Calculated properties

Within DFT (PBEsol), a Pd-on-Cu substitution in Nb-Ir-Cu compound NbIrCu4 (space group No. 216) (1 in 16) is found to have an average DOS within approximately ±0.4 eV of the Fermi level of 0.421 states/eV per atom.
Neutral interstitial Zr in potassium zirconium niobium oxide K3ZrNb2O9 (space group No. 164) (30-atom cell, from the pure elements) was studied in r2SCAN+D3(BJ)+SOC, where its defect formation energy equals -3.29 eV.
A Sc-on-Ti substitution (site 3 of 3) in titanium chromium aluminum carbide Ti3CrAl2C2 (space group No. 156) (1 in 12) was studied in DFT (PBEsol), where its substitution energy E_sub equals 0.87 eV.
Within r2SCAN meta-GGA, the (001) facet of Mg-Au-Zn compound MgAu6Zn5 (space group No. 71) (6.6 Å film) is found to have a vacuum work function of 4.65 eV.
Sc2Rh6B (space group Fm-3m) was studied in MACE-MPA-0 (machine-learned potential), where its cell volume per atom equals 14.4 Å3/atom.
A neutral Ni vacancy (site 1 of 4) in nickel aluminum germanide Ni9Al2Ge (space group No. 123) (48-atom cell, from the pure elements) was studied in r2SCAN meta-GGA, where its defect formation energy equals 1.18 eV.
The (110) facet of Nb-Mo-Zn compound Nb2MoZn (space group No. 123) (6.9 Å film) was studied in r2SCAN+SOC, where its vacuum work function equals 4.63 eV.
The (100) facet of hafnium tantalum germanide HfTa2Ge2 (space group No. 127) (13.9 Å film) was studied in r2SCAN meta-GGA, where its average DOS within approximately ±0.2 eV of the Fermi level equals 0.528 states/eV per atom.
Pb substituting for Al in a sheet of AlCl3 (1 in 8) was studied in mBEEF, where its total magnetic moment per cell equals 1 μ_B and its maximum spin magnetic moment on a single atom equals 0.248 μ_B.
Within DFT (PBEsol), a thin (010)-oriented layer of Y6C2NTe3 (about 11 Å thick ({11-20} on the underlying hexagonal axes), with S for the outermost Te) is found to have an average DOS within approximately ±0.2 eV of the Fermi level of 0.435 states/eV per atom.
A neutral Te antisite on the S site (site 2 of 2) in Zn4S3Te (space group No. 38) (32-atom cell, from the pure elements) was studied in PET-OMat-S (machine-learned potential), where its defect formation energy equals 0.74 eV.
Within r2SCAN meta-GGA, a Rh-on-Ir substitution in iridium indium selenide Ir4InSe8 (space group No. 119) (1 in 8) is found to have a substitution energy E_sub of -0.44 eV.
A neutral In vacancy (site 1 of 3) in Ba-Zn-In-Sn compound Ba2Zn3In4Sn (space group No. 115) (30-atom cell, from the pure elements) was studied in r2SCAN meta-GGA, where its defect formation energy equals 1.36 eV.
Sr2CuSi2O7 (space group P-421m) was studied in HSE06 hybrid DFT, where its ρ equals 4.035 g cm⁻³, its mean nearest-neighbour distance equals 1.801 angstrom, its a equals 8.122 angstrom, its c-axis length equals 5.077 angstrom and its mean Sr–neighbor distance (8 nearest neighbors) equals 2.687 angstrom.
The (010) facet of silver tin selenide Ag2SnSe3 (space group No. 43) (19.2 Å film) was studied in DFT (PBEsol), where its ionization potential (IP) equals 5.33 eV.
A thin (010)-oriented layer of platinum boride Pt2B (about 8 Å thick) was studied in r2SCAN meta-GGA, where its vacuum work function equals 5.01 eV.
A neutral Mg antisite on the Pd site (site 1 of 4) in Mg-Pd-Au compound Mg2Pd9Au (space group No. 123) (24-atom cell, from the pure elements) was studied in DFT (PBEsol), where its defect formation energy equals -1.63 eV.
Li substituting for Cu (site 3 of 3) in Y2Cu4SnGe3 (space group C222) (1 in 12) was studied in r2SCAN meta-GGA, where its substitution energy E_sub equals -0.09 eV.
In experiments on In0.5Ga0.5N (alloy, wurtzite, P63mc), the band gap is 1.75 eV (film, 295 K, optical absorption). Within r2SCANh, a neutral In antisite on the Ga site (site 1 of 2) in indium gallium nitride InGaN2 (space group No. 9) (32-atom cell) is found to have a calculated largest energy gap near the Fermi level of 1.471 eV and a calculated energy gap between occupied and unoccupied states of 1.471 eV.
The (110) facet of strontium metavanadate (SrV2O6) (space group No. 12) (6.7 Å film) was studied in r2SCAN meta-GGA (remark: doubtful: the cells may differ in a second way, such as a distortion that only some of them made, so their differences needn't come from the stated change), where its ionization potential (IP) equals 7.01 eV.
Within r2SCAN+D3(BJ), SrBi2O4 (space group C2/m) is found to have a calculated largest energy gap near the Fermi level of 3.109 eV and a calculated energy gap between occupied and unoccupied states of 3.109 eV.
The (101) facet of manganese gallium silicide MnGaSi (space group No. 139) (8.7 Å film) was studied in PET-OMat-S (machine-learned potential), where its specific surface energy equals 1.58 J m⁻².
Within r2SCAN+SOC, the (10-10) surface of Ti3Ir2Ge3 (space group P-62m) (6.1 Å film) is found to have a vacuum work function of 4.54 eV.
A neutral Ag antisite on the Ti site in silver indium titanium selenide Ag3InTiSe4 (space group No. 215) (36-atom cell, from the pure elements) was studied in DFT (PBEsol), where its defect formation energy equals 4.21 eV.